- C3H6CrN2O6 (space group P21/m, #11), biaxial ε∥ = -0.75%, (001) plane: rVV10 calculated electronic band gap 1.25 eV
- Nb2S8TaZr (space group P-6m2, #187): MS1 calculated electronic band gap 0.00 eV
- AlPt8 (space group I4/mmm, #139): vdW-DF-C09 calculated electronic band gap 0.00 eV
- Pt3Se6Te2V (space group P3m1, #156): sX-LDA calculated electronic band gap 0.00 eV
- HgO (space group P3221): r²SCAN0 calculated electronic band gap 3.02 eV; vs expt.: HgO (Pnma): band gap = 1.9 eV (powder)
- Cu2LuSi (space group Cmcm, #63), biaxial ε∥ = +2%, (100) plane: LDA (VWN) calculated electronic band gap 0.00 eV
- Li3UO4 (space group I4/mmm): HSE06 calculated electronic band gap 3.39 eV
- Li2NbO6Ta (space group R3, #146): TASK calculated electronic band gap 4.54 eV
- SnO2 (space group I4/m): mBJ calculated electronic band gap 3.60 eV; vs expt.: SnO2 (P42/mnm): band gap = 3.5 eV (approximate)
- As4HfPd4Zr2 (space group Pm, #6), +0.75% axial strain in the [001] direction: mBEEF calculated electronic band gap 0.00 eV
- YV2O6 (space group P-31m): GGA-PBEsol calculated electronic band gap 0.00 eV
- ClGaN (space group C2/m, #12): MVS calculated electronic band gap 3.46 eV
- K2Pb2Rb2SiSn (space group Amm2, #38): HSE06 calculated electronic band gap 0.00 eV
- C14H10P4 (space group P-1, #2): r²SCAN+D3(BJ) calculated electronic band gap 2.24 eV
- CoGa3Ti4 (space group P4/mmm, #123): GGA-PBEsol calculated electronic band gap 0.00 eV
- C8H10N2O6 (space group P1, #1), pressurized to 4.5 GPa: HSE06+D3 calculated electronic band gap 3.59 eV